crystal  space group  case  measured  theory  remark  result
Zr2OSe3  P4/nmm  -  -  r²SCAN+rVV10  -  ΔHf -1.95 eV/atom
monoclinic ScSbSe2  C2/m, #12  -  -  r²SCAN+rVV10  -  volume per atom 26.7 A^3/atom
BeCN2  P63cm  -  -  AFQMC on cohesion (against r²SCAN)  -  change in cohesive energy on going from DFT to auxiliary-field QMC -0.09 eV/atom
monoclinic Sn2ScSbS6  P2_1/c, #14  -  -  HSE06+D3  -  volume per atom 22.3 A^3/atom
LiCoSi  Pnma  -  -  r2SCAN meta-GGA  -  max. atomic moment 0.82 Bohr magnetons; μ_0M_s 0.00 T; abs(P(EF)) 0.00 %; lowest energy among non-FM spin configurations, referenced to FM -15 meV per magnetic atom
Ta2VN5  Cmc21  -  -  r2SCAN meta-GGA  -  density ρ 8.23 g/cc; cohesive energy 6.64 eV/atom
triclinic VPtSbS6  P-1, #2  -  -  HSE06+D3  -  ΔHf -0.59 eV/atom
triclinic RuY3GdCl5  P1, #1  -  -  r²SCAN+U  -  shear modulus μ 14 GPa; Young's modulus 34 GPa
Zr2Nb3Fe7  P-3m1  (10-11) surface  -  DFT (PBEsol)  -  surface formation energy 2.79 J m⁻²
RuV2O7  C2/m  -  -  r²SCAN+rVV10  -  ΔHf -2.10 eV/atom
monoclinic TlCd5O7H6F5  Pm, #6  -  -  HSE06 hybrid DFT  -  calculated smallest direct gap 2.75 eV; calculated band gap in the presence of spin-orbit coupling 2.75 eV
monoclinic W2O5  C2/c, #15  -  W2O5 (phase not stated): formation enthalpy -337.9 kcal/mol (298 K)  the learned potential PET-MAD, at its own relaxed structure and not DFT's  -  MLIP-relaxed volume 11.74 A^3/atom; E_f (MLIP energies, MLIP-relaxed geometries) -2.205 eV/atom; energy relative to competing phases from a machine-learning potential at its own optimized geometries 50 meV atom⁻¹
Cu2SnTaTe5  C2  -  -  r²SCAN+rVV10  -  density ρ 6.67 g/cc; energy above the lowest-energy combination of other phases 78 meV atom⁻¹; cohesive energy 3.84 eV/atom; total density of states (TDOS) at EF 0.25 per eV per atom
monoclinic BiPbAlGaMgLi  Pm, #6  -  -  r2SCAN meta-GGA  -  ΔHf -0.23 eV/atom
tetragonal Mn2ScSi2  I4/mmm, #139  -  -  r²SCAN+rVV10  -  ΔHf -0.60 eV/atom
(103)-oriented tetragonal AuCu2AsS4 surface  I-42m, #121  -  -  r²SCAN+rVV10  perhaps lowered by a distortion  surface formation energy 0.46 J m⁻²
orthorhombic TcMnO3  Pnma, #62  -  -  r2SCAN meta-GGA  -  magnetization M 0.00 μ_B/atom
(103)-oriented tetragonal Mn2BaSb2 surface  I4/mmm, #139  -  -  r2SCAN meta-GGA  -  surface formation energy 0.49 J m⁻²
cubic Mg3SbN  Pm-3m, #221  -  -  r2SCAN meta-GGA  -  shear modulus μ 68 GPa; Young's modulus 162 GPa
monoclinic HfNi3O5  P2_1/c, #14  -  -  r²SCAN+U  -  volume per atom 10.4 A^3/atom
orthorhombic Fe24AsSe3S20  Cmm2, #35  -  -  derived from a Pourbaix diagram (r²SCAN, with tabulated energies of ions and oxides)  -  worst-case Pourbaix instability ΔG_pbx normalised per iron atom (pH = 0, E = −0.2 to 0.2 V) 0.90 eV
monoclinic Bi2Ag2O3  P2_1/c, #14  -  -  r²SCAN+rVV10  -  volume per atom 17.5 A^3/atom
trigonal Al35ScN36  P3m1, #156  -  -  HSE06 hybrid DFT  -  calculated VBM–CBM gap 5.55 eV
chalcopyrite MgGeAs2  -  -  -  HSE06 hybrid DFT  -  calculated VBM–CBM gap 1.57 eV
orthorhombic PtO7N2  Cmme, #67  -  -  r²SCAN+rVV10  without spin-orbit coupling  calculated VBM–CBM gap 0.00 eV
Sr3Y2Sb4  Pnma  -  -  r2SCAN meta-GGA  -  density ρ 4.73 g/cc; energy above the lowest-energy combination of other phases 93 meV atom⁻¹; cohesive energy 3.87 eV/atom; total density of states (TDOS) at EF 0.01 per eV per atom
orthorhombic Be3B2C  Pnma, #62  -  -  HSE06 hybrid DFT  -  calculated smallest direct gap 1.29 eV
Ga3S4  Cc  -  -  r²SCAN+rVV10  -  density ρ 3.63 g/cc; energy above the lowest-energy combination of other phases 17 meV atom⁻¹; cohesive energy 3.84 eV/atom
NpPd2Sb  Cmcm  -  -  r²SCAN+rVV10  -  volume per atom 20.5 A^3/atom
triclinic Ga2Fe3Mn4  P-1, #2  -  -  r2SCAN meta-GGA  -  max. atomic moment 3.53 Bohr magnetons; μ_0M_s 0.00 T; abs(P(EF)) 0.00 %; lowest energy among non-FM spin configurations, referenced to FM -6 meV per magnetic atom
hexagonal Fe6Ba2O11  P-6, #174  -  -  r²SCAN+U  -  ΔHf -1.97 eV/atom
tetragonal UCs2O4  I4/mmm, #139  -  -  HSE06 hybrid DFT  -  calculated VBM–CBM gap 3.76 eV